[HSEsol] In2GaAlAs4 [Cm]: calculated minimum direct band gap = 0.713 eV
[PET-OMat-S (machine-learned potential)] rhombohedral Nb₃CP₂ [R32]: lowest optical phonon frequency at Γ (imaginary shown as negative) = 163.2 cm⁻¹
[DFT-LDA] HfVSe4 [Pc], +1.5% biaxial strain in the (001) plane: net spin moment = 0.17 μ_B/atom
[DFT (PBEsol)] Cs2HfI6 [Fm-3m], +1% biaxial strain in the (110) plane: volume = 43.1 Å3/atom; vs lab value: unstrained Cs2HfI6 (Fm-3m): volume = 43.46 Å³/atom (diffraction)
[vdW-DF-cx] orthorhombic GeSe₂ [Ibam]: volume = 29.1 Å3/atom
[HSE06@PBE] trigonal MgCd₅S₆ [P3m1], constrained to the MgCd₅Se₆ lattice: calculated minimum direct band gap = 1.945 eV
[Stillinger-Weber (force field)] trigonal CdHgSeTe [P3m1] (remark: without LO-TO splitting): ω_max(Γ) = 223 cm⁻¹
[DFT (PBEsol)] Ga3AlAs4 [Pmm2], -1% biaxial strain in the (100) plane: electron band mass = 0.05 m_0
[MS2] monoclinic InAl₃P₂As₂ [Pm]: directional harmonic mean hole mass ⟨1/mh*⟩⁻¹ = 0.256 m_0
[HSE06 hybrid DFT] rutile-type NiF₂, +1.6% (001) biaxial strain: calculated E_gap = 5.94 eV; vs lab value: unstrained NiF2 (P42/mnm): band gap = 9.0 eV
[rev-vdW-DF2] hexagonal ordered Mo₀.₅W₀.₅S₂ [P6̄m2]: ρ = 6.304 g cm⁻³, average nearest-neighbor distance ⟨dNN⟩ = 2.413 Å, lattice parameter a = 3.168 Å, unit-cell edge length c = 12.36 Å, mean bond length between the W site and its 6 nearest neighbours = 2.416 Å
[DFT (PBEsol)] TiSi3O8 [R-3m]: volume = 18.8 Å3/atom
[DFT (PBE)] hcp Fe, uniaxial [112̄0] strain of +1.5% (remark: doubtful): N(E) within ~0.2 eV of EF = 1.288 states/eV per atom, ⟨vF⟩ = 3.549 10⁵ m/s, elastic strain energy = 3.159 meV atom⁻¹, uniaxial stress σ (positive in tension) = 6.629 GPa
[WC] trigonal Pb₆S₅Se [P3̄m1]: calculated E_gap = 0.17 eV
[SevenNet-l3i5 (machine-learned potential)] tetragonal Ba₂ZrSnO₆ [P4/mmm]: volume = 15.0 Å3/atom
[r2SCAN meta-GGA] orthorhombic Ni₄O₅ [Cmcm]: N(E) within ~0.4 eV of EF = 0.486 states/eV per atom, spin polarization near the Fermi level = 38.21 %, highest spin moment of any atom = 1.508 μB
[DFT (PBEsol)] 4H-Ge [P6₃/mmc], -2% (0001) biaxial strain: lattice parameter a = 3.937 Å, unit-cell edge length c = 13.25 Å, ρ = 5.426 g cm⁻³, average nearest-neighbor distance ⟨dNN⟩ = 2.428 Å, shortest Ge nearest-neighbour distance = 2.428 Å, distance from germanium to the furthest atom in its first coordination sphere = 2.470 Å; vs lab value: unstrained Ge (4-layer polytype, P63/mmc): a = 3.99, c = 13.107 Å (powder X-ray diffraction refinement); unstrained Ge (Fd-3m): density = 5.4 g/cm³ (single crystal, 298 K)
[DFT-LDA] tetragonal Sn₂NCl [P4̄m2]: volume = 20.8 Å3/atom
[TPSS] trigonal Sn₃ZnS₄ [P3m1]: electron band mass = 0.87 m_0
[PET-MAD-S 1.6 (machine-learned potential)] monoclinic WMo₂N₃ [C2/m], ordered, space group C2/m, 33% unlike pairs: formation energy = -0.45 eV atom⁻¹
[DFT (PBEsol)] alpha-Ga₄GeO₈, -1% (010) biaxial strain: electron band mass = 0.26 m_0
[DFT (PBEsol)] TiN [P63/mmc]: volume = 9.6 Å3/atom; vs lab value: TiN (Fm-3m): volume = 9.49 Å³/atom (diffraction)
[r2SCANh] cubic ZnCr₂O₄ [Fd3̄m] (remark: not the ground state): calculated E_gap = 3.58 eV
[DFT (PBE)] willemite-II Si₃N₄, uniaxial [001] strain of +3%: calculated minimum direct band gap = 4.146 eV; vs lab value: unstrained Si3N4 (cubic spinel, Fd-3m): band gap = 4.8 eV (powder, soft X-ray absorption and emission spectroscopy)